* Mo2PdTe3Se3 (space group R3): rVV10 (remark: doubtful; without LO-TO splitting) highest-frequency Γ mode without LO–TO splitting 205 cm-1
* IrTa2 (space group I4/mmm): optPBE-vdW (remark: without LO-TO splitting) highest-frequency Γ mode without LO–TO splitting 182 cm-1
* BaCaS2 (space group R-3m), +1.6% biaxial strain in the (0001) plane, other dimensions held: HSE06 (remark: without LO-TO splitting) highest-frequency Γ mode without LO–TO splitting 239 cm-1
* C16 NiZr2, uniaxially strained by +2.25% along [110]: r2SCAN (remark: without LO-TO splitting) highest-frequency Γ mode without LO–TO splitting 209 cm-1
* ZnNiRuHf (space group Pmmm): PBEsol (remark: without LO-TO splitting) highest-frequency Γ mode without LO–TO splitting 245 cm-1
* hexagonal zinc selenide, under biaxial strain of +2% in the (11-20) plane: PBEsol (remark: without LO-TO splitting) highest-frequency Γ mode without LO–TO splitting 205 cm-1 [lab value: unstrained ZnSe (zinc blende, F-43m): highest zone-centre phonon = 205 cm⁻¹ (powder, 300 K, Raman scattering)]
* W3TaHf4Si4 (space group I-42m), biaxially strained by -2.25% in the (001) plane, cell otherwise fixed: PBEsol (remark: without LO-TO splitting) highest-frequency Γ mode without LO–TO splitting 397 cm-1
* HgCd2Mg2Te5 (space group R3m), under biaxial strain of -2.4% in the (0001) plane: r2SCAN (remark: without LO-TO splitting) highest-frequency Γ mode without LO–TO splitting 282 cm-1